triclinic Sb2Si3S6 (P-1, #2) by an optimally tuned hybrid (PBE-based) -> tuned fraction of short-range exact exchange 25.7 %, Wannier spread Ω of the orbital used for tuning 2.66 Å²
VO2(M2) (C2/m, #12) by DFT-HSE06 -> B (HSE06) 278 GPa, shear modulus calculated with the HSE06 hybrid functional 141 GPa, Young's modulus calculated with HSE06 362 GPa [expt.: VO2 (C2/m): bulk modulus 129.1 GPa (nanostructure, X-ray diffraction in a diamond anvil cell)]